When PtRbCsAs2 [Cmcm] is calculated with HSE06 with spin-orbit coupling, the theoretical band gap Eg is 1.54 eV. When Na2SnBr6 [P-31m] is calculated with HSE06, the theoretical band gap Eg is 2.73 eV. When AlHTe [I4122] is calculated with r2SCAN, the theoretical band gap Eg is 1.35 eV. When ZrCaO3 [R3c] is calculated with DD-r2SCANH with spin-orbit coupling, the theoretical band gap Eg is 7.14 eV. When AuKCl3 [C2/m] is calculated with an optimally tuned hybrid with spin-orbit coupling, the theoretical band gap Eg is 1.80 eV. When LuRbO2 [R-3m] is calculated with PBE, the theoretical band gap Eg is 3.35 eV. When wurtz-kesterite SnZnLi2Se4 is calculated with HSEsol, the theoretical band gap Eg is 2.59 eV. In experiments on it, the band gap is 2.0 eV (powder, diffuse reflectance). We ran r2SCAN on OsKCs2O6 [Fmm2] and found that its theoretical band gap Eg is 1.43 eV. We ran an optimally tuned hybrid on BeCO3 [Pma2] and found that its theoretical band gap Eg is 10.39 eV. We ran DD-r2SCANH on AlLi2NaF6 [Pna21] and found that its theoretical band gap Eg is 14.31 eV. We ran r2SCAN on BeO [P42/mnm] and found that its theoretical band gap Eg is 8.06 eV. In the lab, BeO (wurtzite, P63mc) shows a band gap of 10.6 eV. When KNaSe [Pnma] is calculated with HSE06, the theoretical band gap Eg is 3.03 eV. We ran r2SCAN+U on VOF [Pca21] and found that its theoretical band gap Eg is 0.42 eV. When BaNa2SbH [P4/mbm] is calculated with HSEsol, the theoretical band gap Eg is 0.36 eV. We ran PBE on tetragonal Fe2B [I4/mcm] and found that its theoretical band gap Eg is 0.00 eV. In experiments on it, the band gap is 0 eV (a metal, no gap). We ran r2SCAN+rVV10 on V2CrMg2O6 [C2] and found that its theoretical band gap Eg is 0.58 eV.